r2SCAN+U gives Ca2 O3 V1 (P-3m1) a total magnetic moment per atom of 0.0 μB/atom.
Experimentally, FePd3 (Pm-3m) has a formation enthalpy of -63.99 kJ/mol, or -0.1658 eV/atom (high-temperature direct synthesis calorimetry). r2SCAN predicts that L12 FePd₃ has an E_form of -0.2 eV/atom.